- B2 CoFe [Pm-3m]: DFT (PBEsol) cell volume per atom 11 Å^3/atom [experiment: volume 11.66 Å³/atom (diffraction)]
- ZnSO₄ [F-43m, No. 216]: DFT (PBEsol) a 7.788 Å, density ρ 2.270 g/cm^3, mean nearest-neighbour distance 1.541 Å, minimum first-shell coordination distance d_min of O 1.468 Å, largest O–ligand distance in the first coordination shell 1.468 Å [experiment: ZnSO4 (zinkosite, Pnma): density 3.883 g/cm³ (298 K)]